Task: estimate the HSE06 hybrid DFT result for Sn incorporated on the Ga sublattice (Sn_Ga) in calcite-type GaBO3 (sublattice concentration 1/8).
Answer: calculated widest gap near the Fermi level 3.713 eV, calculated gap between filled and empty levels 1.062 eV, net spin moment of the cell 1 μB and largest spin moment on one atom 0.216 μB

Task: estimate the DFT (PBEsol) result for Ga substituting for Ge (site 2 of 2) in ScGe2SbSe5 (P3m1) (12.5% Ga).
Answer: calculated widest gap near the Fermi level 0.412 eV and calculated gap between filled and empty levels 0.000 eV

Q: What does PBE0 give for Y2Sc2InN5 (No. 12)?
A: The calculated widest gap near the Fermi level is 2.452 eV and the calculated gap between filled and empty levels is 2.452 eV.

When undoped CrBr3 (R-3) is measured, the optical gap is 1.68 eV (4.2 K, optical absorption).
Task: estimate the HSE06 hybrid DFT result for neutral interstitial Br (Br_i) in rhombohedral CrBr3 (calculated in a cell of 32 atoms).
Answer: calculated widest gap near the Fermi level 1.859 eV, calculated gap between filled and empty levels 1.859 eV, net spin moment of the cell 23 μB and largest spin moment on one atom 3.071 μB

Task: estimate the HSE06 hybrid DFT result for GeSi5N8 (Pm).
Answer: calculated widest gap near the Fermi level 5.481 eV and calculated gap between filled and empty levels 5.481 eV

Task: estimate the GFN1-xTB (tight binding) result for GeSi5 (No. 8).
Answer: calculated widest gap near the Fermi level 0.355 eV and calculated gap between filled and empty levels 0.355 eV

Q: What does DFT (PBE) give for neutral antisite Ta on the Sc sublattice (Ta_Sc) in ScTaO4 (No. 65) (calculated in a cell of 24 atoms)?
A: The calculated widest gap near the Fermi level is 2.660 eV and the calculated gap between filled and empty levels is 0.000 eV.

Q: What does DFT-LDA give for Ga incorporated on the Al sublattice (Ga_Al) (site 4 of 5) in ordered In0.375Al0.625P (No. 8) (sublattice concentration 1/10)?
A: The calculated widest gap near the Fermi level is 1.398 eV and the calculated gap between filled and empty levels is 1.398 eV.

Q: What does HSEsol give for a neutral Se vacancy defect (Va_Se) in VSeO4 (No. 14) (calculated in a cell of 48 atoms) (remark: doubtful)?
A: The calculated widest gap near the Fermi level is 1.817 eV.

Experiment gives undoped GaN (2H, P63mc) a band gap of 3.39 eV (direct).
Q: What does DFT (PBE) give for neutral interstitial Ga (Ga_i) in wurtzite GaN (No. 186) (+0.75% biaxial strain in the (0001) plane, 36-atom supercell)?
A: The calculated widest gap near the Fermi level is 0.999 eV and the calculated gap between filled and empty levels is 0.000 eV.

Q: What does WC give for Sc2In3AlN6 (No. 156)?
A: The calculated widest gap near the Fermi level is 0.985 eV and the calculated gap between filled and empty levels is 0.985 eV.

Measurements on Ga2O3 (C2/m) find a band gap of 4.9 eV (direct).
Task: estimate the HSE06@PBE result for β-Ga2O3 (No. 12).
Answer: calculated widest gap near the Fermi level 4.021 eV and calculated gap between filled and empty levels 4.021 eV

Q: What does SCAN give for a neutral Hf-on-Ti antisite (site 2 of 2) in HfTi3O8 (Immm) (36-atom cell)?
A: The calculated widest gap near the Fermi level is 2.350 eV and the calculated gap between filled and empty levels is 2.350 eV.

Task: estimate the HSE06@PBE result for a neutral S vacancy defect (Vac_S) in In3GaSe3S (No. 156) (calculated in a cell of 32 atoms).
Answer: calculated widest gap near the Fermi level 0.778 eV and calculated gap between filled and empty levels 0.778 eV

In the lab, undoped BaAlBO3F2 (P-62c) shows an optical gap of 7.52 eV (UV absorption edge).
Q: What does r2SCAN meta-GGA give for La incorporated on the Ba sublattice (La_Ba) in BaAlBO3F2 (No. 190) (dopant: La, 16.7%)?
A: The calculated widest gap near the Fermi level is 7.133 eV and the calculated gap between filled and empty levels is 0.000 eV.

Experiment gives HfO2 (phase not stated) a band gap of 5.8 eV (approximate).
Q: What does HSE06@PBE give for polar orthorhombic HfO2 (No. 29)?
A: The calculated widest gap near the Fermi level is 6.226 eV and the calculated gap between filled and empty levels is 6.226 eV.

Q: What does PBEsol0 give for Sb incorporated on the Se sublattice (Sb_Se) in ordered AlSe0.5S0.5 (No. 187) (-2.25% biaxial strain in the (0001) plane, 1/8 doping) (remark: doubtful)?
A: The calculated widest gap near the Fermi level is 0.418 eV, the net spin moment of the cell is 0.000 μB and the largest spin moment on one atom is 0.000 μB.

In experiments on AlAs (F-43m), the band gap is 2.15 eV (300 K).
Task: estimate the HSE06 hybrid DFT result for B3 AlAs.
Answer: calculated widest gap near the Fermi level 2.471 eV and calculated gap between filled and empty levels 2.471 eV

Task: estimate the DFT (PBE) result for InAl5As6 (P1).
Answer: calculated widest gap near the Fermi level 1.392 eV and calculated gap between filled and empty levels 1.392 eV

As measured, undoped NaF (NaCl structure, Fm-3m) has a band gap of 11.6 eV.
Task: estimate the DFT (PBE) result for Li incorporated on the Na sublattice (Li_Na) in rock-salt NaF (sublattice concentration 1/16).
Answer: calculated widest gap near the Fermi level 6.382 eV and calculated gap between filled and empty levels 6.382 eV

Q: What does DFT-LDA give for a neutral N vacancy (next to 1 In and 5 Sc) in Sc2InN3 (I4/mmm) (30-atom cell)?
A: The calculated widest gap near the Fermi level is 0.312 eV and the calculated gap between filled and empty levels is 0.000 eV.

Q: What does r2SCAN meta-GGA give for a neutral S vacancy in Mg2SSe (C2/m) (under -2.4% of biaxial strain in the (11-20) plane ({110} on the underlying cubic axes), 72-atom cell)?
A: The calculated widest gap near the Fermi level is 1.591 eV and the calculated gap between filled and empty levels is 1.591 eV.

Measurements on undoped Ag3SbS3 (pyrargyrite, R3c) find a band gap of 1.84 eV (powder, diffuse reflectance spectroscopy).
Task: estimate the DFT (PBEsol) result for Bi substituting for Sb in pyrargyrite Ag3SbS3 (R3c) (1 in 4).
Answer: calculated widest gap near the Fermi level 0.446 eV and calculated gap between filled and empty levels 0.446 eV

Task: estimate the DFT-LDA result for Al2B12CN13 (No. 1) (middle pair).
Answer: calculated widest gap near the Fermi level 3.152 eV and calculated gap between filled and empty levels 0.229 eV

Task: estimate the DFT (PBEsol) result for O incorporated on the N sublattice (O_N) (next to 3 Sc and 3 Y) in Y2ScInN4 (No. 160) (dopant: O, 25%).
Answer: calculated widest gap near the Fermi level 0.900 eV and calculated gap between filled and empty levels 0.000 eV

In experiments on undoped SnS2 (hexagonal, P-3m1), the band gap is 2.3 eV.
Task: estimate the HSE06@PBE result for a neutral S-on-Sn antisite in SnS2 (Fd-3m) (48-atom cell).
Answer: calculated widest gap near the Fermi level 1.996 eV and calculated gap between filled and empty levels 1.996 eV

Q: What does B3LYP give for Si6CN7 (P-3) (far pair) (remark: doubtful: a missing or small moment may come from starting with too little spin, or none)?
A: The calculated widest gap near the Fermi level is 3.870 eV, the calculated gap between filled and empty levels is 0.000 eV, the net spin moment of the cell is 0.000 μB and the largest spin moment on one atom is 0.000 μB.

Q: What does DFT (PBE) give for Ga incorporated on the Si sublattice (Ga_Si) (site 1 of 2) in ordered Ge0.25Si0.75O2 (No. 65) (sublattice concentration 1/6)?
A: The calculated widest gap near the Fermi level is 3.496 eV and the calculated gap between filled and empty levels is 0.000 eV.

Task: estimate the LAK result for a neutral Al vacancy in InSc2AlN4 (P-4m2) (32-atom cell).
Answer: calculated widest gap near the Fermi level 1.392 eV and calculated gap between filled and empty levels 0.000 eV

Measurements on undoped TeO2 (α, P41212) find an optical gap of 3.75 eV.
Q: What does HSE06@PBE give for a neutral O vacancy defect (Vac_O) in TeO2 (No. 96) (calculated in a cell of 24 atoms)?
A: The calculated widest gap near the Fermi level is 2.237 eV and the calculated gap between filled and empty levels is 2.237 eV.

Q: What does DFT (PBE) give for Y2GeSiO7 (Cm)?
A: The calculated widest gap near the Fermi level is 4.404 eV and the calculated gap between filled and empty levels is 4.404 eV.

Q: What does HSE06@PBE give for thortveitite-type Mg2As2O7?
A: The calculated widest gap near the Fermi level is 4.928 eV and the calculated gap between filled and empty levels is 4.928 eV.